Simulation summary

Crystal, Space group, System, Theory, Remark, Calculated band gap Eg [eV], experiment
Sr2BaS3, P-3m1, -, HLE17, -, 3.31, -
CdBe4Te5, I-4m2, -0.8% [001] uniaxial strain, HSE06, -, 2.44, -
InSbF6, C2/m, -, DD-RSH-CAM+SOC, -, 6.53, -
ScZr3N4, Pm-3m, -, HISS, -, 0.00, -
ZnBeTe2, Pmc21, -, HSE06, -, 2.50, -
HgZn3SeTe3, Pmm2, +1.12% shear strain between [100] and [010], PBEsol, -, 0.33, -
Sn3Si4C3, R3m, +1% biaxial strain in the (0001) plane, HSE06, -, 0.00, -
2H-MoTe2, P63/mmc, (0001)-plane biaxial strain: +1%, HSE06, -, 1.15, "unstrained MoTe2 (P63/mmc): band gap = 1.0 eV (single crystal, resistivity versus temperature)"
MgO2, Pnnm, -, MN12-SX, -, 6.04, "MgO2 (Pa-3): optical gap = 4.41 eV (nanostructure, UV-Vis absorption)"
Zr3N2, R-3c, -, HSE06, -, 0.00, -
Mn2SrBa2O8, R-3m, -, HISS, -, 4.30, -
Al2CaSeTe3, P1, -, r2SCAN, "doubtful: the cells may differ in a second way, such as a distortion that only some of them made, so their differences needn't come from the stated change", 2.92, -